DFT results

Fe₂Co₄ZnSi (space group P4/nmm, no. 129), superlattice with a 2 + 2 repeat by GGA-PBEsol → K0 223 GPa
UCuP2 (space group P4/nmm) by GGA-PBEsol → net spin moment 0.50 μB per atom [measured: UCuP2 (I4/mmm): net moment = 0.245 μB/atom (by magnetic measurements, on a single crystal)]